First-principles data

According to HISS, cassiterite (SnO2) has a computed HISS band gap of 4.02 eV and a computed smallest vertical gap relative to the band gap E_g, both from HISS of 0.00 eV. In the lab, it shows a band gap of 3.6 eV (300 K, optical).

According to DFT-r2SCAN, SnSiN2 (space group #64) has an energy separation to the next band at the valence band maximum of 1.04 eV, a smallest splitting between the lowest and next conduction bands near the conduction band minimum of 0.95 eV, a smallest energy separation to the next band among states near the valence band maximum of 0.79 eV, an absolute CBM offset between spin channels of 0.00 eV and an energy separation between the VBM and the opposite-spin valence band edge of 0.00 eV.

According to DFT-r2SCAN, TcMoTa2 (space group #225) has a computed energy band gap of 0.00 eV.

According to Boltzmann equation in PET-MAD, on a structure that the potential relaxed and DFT didn't, Sn3Y2Ca3O12 (space group #230) (temperature: 300) has a coherence (tunnelling) conductivity normalised to total κ_L at 300 K (BTE, MLIP force constants) of 51 %, a fraction of the scattering of heat-carrying phonons arising from four-phonon (4ph) processes at 300 K in a Boltzmann transport calculation with a machine learning interatomic potential (MLIP) of 6 %, a phonon mean free path at 50% cumulative lattice thermal conductivity at 300 K (BTE, machine-learning potential) of 9.3 nm, a BTE-calculated a-axis lattice thermal conductivity κ_L at T = 300 K using a machine learning potential (MLP) of 1.34 W/(m K), a κ_ph,b (300 K, MLIP + BTE) of 1.34 W/(m K) and a phonon thermal conductivity along the c axis at 300 K from the BTE with an ML potential of 1.34 W/(m K).

At the DFT-r2SCAN level, Al2SrSe4 (space group #97) shows a magnetic moment of 0.00 Bohr magnetons per atom.

According to anisotropic Eliashberg theory in PBEsol, NiAc (space group #194) has a T_c obtained by solving the anisotropic Eliashberg equations of 0.6 K.

At the DFT-HSE06 level, AlBe2F7 (space group #176) shows a computed smallest direct band-gap energy E_g,dir of 10.53 eV.

According to DFT-PBEsol, H3O5LiS (space group #146) has a computed energy band gap of 5.68 eV.

According to DFT-HSE06, Na2HgSiTe4 (space group I-42m) has a computed smallest direct band-gap energy E_g,dir of 1.42 eV and a theoretical density of 4.58 g cm⁻³.

According to Boltzmann equation in PET-MAD, on a structure that the potential relaxed and DFT didn't, Cs2TiO2Te (space group Cmc21) (temperature: 300) has a coherence (tunnelling) conductivity normalised to total κ_L at 300 K (BTE, MLIP force constants) of 29 %, a fraction of the scattering of heat-carrying phonons arising from four-phonon (4ph) processes at 300 K in a Boltzmann transport calculation with a machine learning interatomic potential (MLIP) of 29 % and a phonon mean free path at 50% cumulative lattice thermal conductivity at 300 K (BTE, machine-learning potential) of 2.5 nm.

At the DFT-HSE06 level, CsPb2S2F (space group Cm) shows a computed smallest direct band-gap energy E_g,dir of 1.93 eV.

According to PBEsol with the coupling to phonons, NiCuAl3 (space group P3m1) has an electronic heat capacity coefficient γ_el of 2.66 mJ/(mol K²).